Calculated properties

rhombohedral MoSTe (space group R3m) by PBE+D3(BJ) -> V/N 20.0 Å3/atom
Ruddlesden-Popper Ba2PbO4 (space group I4/mmm) by HSE06@PBE -> computed energy gap 2.35 eV; vs experimental value: band gap = 1.45 eV (powder, diffuse reflectance)